DFT results

DFT (PBE) run on monoclinic TaVW2 (P2/m, #10) (remark: without LO-TO splitting) finished: highest zone-center phonon = 276 cm⁻¹
DFT (PBE) run on rhombohedral Si5P6O25 (R-3, #148), (0001) plane strained biaxially by +2.4% finished: energy relative to the unstrained cell = 5.469 meV/atom, mean in-plane stress, positive in tension = 2.998 GPa
rigid-ion Morse (force field) run on trigonal ordered Mg0.75Zn0.25O (P3m1, #156), (11-20) plane strained biaxially by -3% finished: volume = 11.7 Å³ per atom
DFT-LDA run on Ti6InPb (P-6m2), -2% biaxial strain in the (11-20) plane finished: strain normal to the (11-20) plane = 2.462 %
DFT (PBEsol) run on Ge3As4 (P-43m) finished: volume = 23.3 Å³ per atom
DFT (PBEsol) run on monoclinic Ta2TiC3 (C2/m, #12), -4.5% uniaxial strain parallel to [100] finished: longest distance from C to its first shell of neighbours = 2.243 Å, mean transverse strain = 0.889 %
BLYP run on orthorhombic lithium gallium selenide (Ibam, #72) finished: theoretical band gap = 1.65 eV; vs measured: LiGaSe2 (Pna21): band gap = 3.57 eV
MACE-MPA-0 (machine-learned potential) run on L10 PtMn, P = 10 GPa, initial space group Cmmm finished: volume = 14.3 Å³ per atom; vs measured: PtMn (P4/mmm) at ambient pressure: volume = 13.79 Å³/atom (diffraction)
rev-vdW-DF2 run on rhombohedral SnPt2Sb2Te6 (R3m, #160) finished: formation energy = -0.14 eV per atom
CHGNet 0.3.0 (machine-learned potential) run on tetragonal Ca2VGeO6 (P4/mmm, #123) finished: bulk modulus = 174 GPa
rev-vdW-DF2 run on orthorhombic ordered Sn0.5Ge0.5Se (Pmc21, #26) finished: theoretical smallest direct gap = 0.873 eV
PBE+U run on orthorhombic NaGd4MnO8 (Cmmm, #65) finished: magnetic moment = 2.29 μB per atom
DFT (PBEsol) run on ilmenite CdSnO3 (R-3), -0.5% biaxial strain in the (0001) plane finished: lattice constant a = 5.466 Å, lattice constant c = 15.08 Å, density = 7.129 g/cm³, mean distance to the nearest neighbour = 2.090 Å, shortest distance from O to its first shell of neighbours = 2.057 Å, longest distance from O to its first shell of neighbours = 2.224 Å; vs measured: unstrained CdSnO3 (ilmenite, R-3): a = 5.453, c = 14.96 Å (298 K); unstrained CdSnO3 (perovskite type, Pnma): density = 7.615 g/cm³ (X-ray cell volume)
r2SCAN0 run on tetragonal KMgAs (P4/nmm, #129) finished: theoretical smallest direct gap = 3.069 eV
DFT (PBEsol) run on cubic Mg3Ag2S4 (P-43m, #215) (remark: doubtful) finished: mean electronic relative permittivity = 6.255, long-wavelength refractive index (mean over directions) = 2.501
DFT-LDA run on orthorhombic SrTaNb2O6 (Amm2, #38) finished: lattice constant a = 2.896 Å, lattice constant b = 11.64 Å, lattice constant c = 7.294 Å, density = 7.435 g/cm³, mean distance to the nearest neighbour = 2.029 Å
DFT (PBEsol) run on SnZrO3 (Pm-3m) finished: theoretical smallest direct gap = 1.698 eV
PET-OMat-S (machine-learned potential) run on PdNb2S3Se3, free-standing 2D crystal, in-plane strain: +2.4%, biaxial finished: energy relative to the unstrained cell = 10.98 meV/atom, mean in-plane stress, positive in tension = 2.068 N/m
DFT (r2SCAN) run on orthorhombic Ti3MoSi4 (Pmmm, #47), (010) plane strained biaxially by -0.75% finished: theoretical band gap = 0.00 eV
DFT (r2SCAN) run on ZrS2, sheet, +1% uniaxial strain along a shortest lattice vector finished: mean distance to the nearest neighbour = 2.567 Å, height between the outermost atoms = 2.859 Å, shortest distance from Zr to its first shell of neighbours = 2.567 Å, longest distance from Zr to its first shell of neighbours = 2.576 Å, transverse strain in the plane = -0.195 %
rev-vdW-DF2 run on h-BN (P63/mmc) finished: theoretical smallest direct gap = 3.522 eV; vs measured: BN (hexagonal (h-BN), P63/mmc): smallest direct gap = 6.4 eV (film, 300 K, photocurrent spectroscopy)
DFT (PBEsol) run on CdZnGeO4 (Imma), +0.5% biaxial strain in the (010) plane finished: longest distance from O to its first shell of neighbours = 2.216 Å, strain normal to the (010) plane = -0.533 %
PET-MAD-S 1.6 (machine-learned potential) run on cuprite (cuprous oxide) finished: bulk modulus = 128 GPa; vs measured: bulk modulus = 110 GPa (cuprite, 300 K, adiabatic)
DFT (PBEsol) run on cubic PtCoAl2 (Fm-3m, #225) finished: lowest optical phonon at the zone centre (negative if imaginary) = 165.4 cm⁻¹
DFT (PBE) run on NiClI, sheet finished: magnetic moment = 0.66 μB per atom
HSE06@PBE run on orthorhombic ordered Ga0.2Al0.8As (Imm2, #44) finished: theoretical smallest direct gap = 2.140 eV
DFT (PBE) run on hcp titanium, +4.5% uniaxial strain parallel to [11-20] finished: density of states within about 0.2 eV of the Fermi level = 1.161 states/eV per atom, mean Fermi velocity = 2.667 10⁵ m/s
PET-OMat-S (machine-learned potential) run on Cr2FeRuN (P4/mmm), +1% biaxial strain in the (110) plane finished: energy relative to the unstrained cell = 2.817 meV/atom, mean in-plane stress, positive in tension = 4.105 GPa
MACE-MPA-0 (machine-learned potential) run on tetragonal GdScSi4 (I-4m2, #119) finished: elastic constant C44 = 11.14 GPa, Poisson's ratio (Hill average) = 0.381, longitudinal speed of sound in a polycrystal = 4.873 km/s, transverse speed of sound in a polycrystal = 2.135 km/s, elastic Debye temperature = 273.8 K
MS2 run on Mn2SbPb (P-6m2), +1% biaxial strain in the (0001) plane finished: magnetic moment = 1.72 μB per atom
WC run on monoclinic ordered CoNiGe0.5Si1.5 (Pm, #6), (001) plane strained biaxially by +1.6% finished: density of states within about 0.2 eV of the Fermi level = 0.382 states/eV per atom, energy relative to the unstrained cell = 5.746 meV/atom, mean in-plane stress, positive in tension = 4.737 GPa
PBE+D3(BJ) run on rhombohedral LiBiNF (R3m, #160) finished: hole mass (harmonic mean over directions) = 1.363 m_e